Calculated properties

β-PdCu; DFT (PBEsol) (remark: doubtful); resistivity ρ at 300 K 4 micro-ohm cm [observed: resistivity 5.48 μΩ cm (polycrystal, 295 K, resistometry)]
SrAl2Ge2 (space group P-3m1, trigonal), lattice parameters set to SrAl2Si2 values; DFT (PBEsol) (remark: doubtful); resistivity ρ at 300 K 66 micro-ohm cm
ordered Ta0.5Nb0.5Mo (space group Cmm2, orthorhombic); DFT (PBEsol); resistivity ρ at 300 K 7 micro-ohm cm
hexagonal tungsten carbide, uniaxial [0001] strain of +2.4%; r2SCAN meta-GGA; resistivity ρ at 300 K 13 micro-ohm cm [observed: unstrained WC (WC type, P-6m2): resistivity 19.2 μΩ cm]